DFT results

Co4 Nb1 Ti3 (R-3m); PBEsol; formation energy: -0.3 eV/atom
Ta5Cr4Mo (P4/mmm), on the lattice of Ta5W4Mo; HSE06; density of states within about 0.2 eV of the Fermi level: 0.957 states/eV per atom
Sn5Se6 (R-3m), +2% biaxial strain in the (0001) plane; r²SCAN+rVV10; volume: 27 Å³/atom
Ti8Fe6IrPt (I4/mmm), -3% biaxial strain in the (110) plane, other dimensions held; PBEsol; density of states within about 0.4 eV of the Fermi level: 0.758 states/eV per atom; energy relative to the unstrained cell: 39.56 meV/atom; mean in-plane stress, positive in tension: -17.20 GPa
In3Al2N2As3 (R3m), -1.2% biaxial strain in the (0001) plane; PBEsol; density of states within about 0.2 eV of the Fermi level: 0.073 states/eV per atom; energy relative to the unstrained cell: 2.915 meV/atom; mean in-plane stress, positive in tension: -1.915 GPa
half-Heusler NbIrGe (F-43m); LDA; lowest optical phonon at the zone centre (negative if imaginary): 204.1 cm⁻¹
C6H8B2Te4 (P-1), at 0.5 GPa; LDA; hole mass (harmonic mean over directions): 1.256 m_e
Ir1 Ni1 Sn1 Zr1 (R3m), +2.4% [11-20] uniaxial strain, lateral dimensions fixed; HSE06; theoretical band gap: 0.0 eV
C1 N1 Nb1 W1 (P3m1), pressure: 3 GPa; r2SCAN; change in volume: -0.922 %
Bi1 Mn1 Pd5 (P4/mmm), up-up-down spin configuration; GAM; theoretical band gap: 0.0 eV
F1 I1 Te1 Zr1 (R3m); HSE06+D3(BJ); formation energy: -1.9 eV/atom
Am1 O2 (I4_1/amd); PBEsol+SOC; largest spin moment on one atom: 4.829 μB; largest orbital moment on one atom, in size: 1.481 μB; energy relative to the fluorite structure: 135.9 meV/atom
Cd1 F6 Nb1 (Fm-3m); PET-MAD-S 1.6 (machine-learned potential); shear modulus (Hill average): 18.29 GPa; Young's modulus (Hill average): 50.30 GPa; elastic constant C11: 163.7 GPa; elastic constant C12: 18.53 GPa; elastic constant C44: 3.41 GPa; Poisson's ratio (Hill average): 0.375
Cr1 H6 Li3 (C2/m); PBEsol; volume: 8 Å³/atom
Rh2 S6 Sr1 (P-31m); HSE06; lowest optical phonon at the zone centre (negative if imaginary): -58.72 cm⁻¹
Na1 O2 Ta1 (P6_3/mmc); LDA; elastic constant C33: 276.5 GPa; elastic constant C44: 90.37 GPa; Poisson's ratio (Hill average): 0.221; longitudinal speed of sound in a polycrystal: 6.059 km/s; transverse speed of sound in a polycrystal: 3.625 km/s; elastic Debye temperature: 545.3 K
Pt1 Sn1 Y1 (F-43m); r2SCAN; density of states within about 0.2 eV of the Fermi level: 0.963 states/eV per atom; mean Fermi velocity: 3.342 10⁵ m/s; shear modulus (Hill average): 35.78 GPa; Young's modulus (Hill average): 96.11 GPa; elastic constant C11: 166.4 GPa; elastic constant C12: 70.03 GPa
Y3Pt2Ni3 (P-62m); HSE06 (remark: doubtful: it includes the strain energy of another functional's geometry); formation energy: -0.8 eV/atom
Cu2 O1 (Imma); r2SCAN; theoretical band gap: 0.0 eV; vs lab value: Cu2 O1 (phase not stated): band gap 2.17 eV (yellow series, forbidden transition)
Al3 Cd2 Cr1 O8 (R-3m); PET-OMat-S (machine-learned potential); volume: 11 Å³/atom
Co4 Cu3 Si1 (I4/mmm); PBEsol+DMFT; largest lasting moment of a d shell in the paramagnet: 0.536 μB; largest instantaneous moment of a d shell: 1.466 μB; mass enhancement of the quasiparticles: 1.864
Bi1 Li3 O4 (P2/c); HSE06; theoretical smallest direct gap: 3.431 eV; hole mass (harmonic mean over directions): 1.359 m_e
Sc1 Si2 (Cmcm); PBEsol; volume: 16 Å³/atom; vs lab value: Sc1 Si2 (P6/mmm): volume 14.97 Å³/atom (diffraction)
C4H20Cl6Ir2O6 (P-1), +0.8% (001) biaxial strain; rVV10; theoretical smallest direct gap: 1.934 eV
Ge4 Pd3 Ru1 (Pm); SevenNet-l3i5 (machine-learned potential); lowest optical phonon at the zone centre (negative if imaginary): 67.80 cm⁻¹
As2 Cs1 Mg3 P1 Zn1 (Pmm2), biaxially strained by -1.5% in the (010) plane, cell otherwise fixed; HSE06; onset of strong absorption (10 per μm): 3.005 eV; reflectance at 589 nm: 25.54 %; refractive index at 589 nm: 3.040; extinction coefficient at 589 nm: 0.090; refractive index at 193 nm: 1.349; extinction coefficient at 193 nm: 2.225
As2 Fe1 Li4 (Immm); HISS; largest spin moment on one atom: 3.331 μB
Al4 Ge1 S10 Zr1 (Amm2), +0.5% (100) biaxial strain; HSE06; theoretical smallest direct gap: 1.622 eV
Y3AsS (P21/m); OFR2; density of states within about 0.2 eV of the Fermi level: 0.669 states/eV per atom
γ′-Ni3Al; LDA; net magnetic moment: 0.1 μB/atom; vs lab value: saturation moment per atom 0.0575 μB (L12)
Co3 Pt5 (P4/mmm); EAM (force field); elastic constant C44: 99.18 GPa; Poisson's ratio (Hill average): 0.370; longitudinal speed of sound in a polycrystal: 4.416 km/s; transverse speed of sound in a polycrystal: 2.008 km/s; elastic Debye temperature: 283.6 K
Mn6ZnSnN2 (P4/mmm), on the lattice of Mn6ZnGeN2; r2SCAN; density of states within about 0.2 eV of the Fermi level: 0.424 states/eV per atom; spin polarisation near the Fermi level: -58.92 %; largest spin moment on one atom: 3.436 μB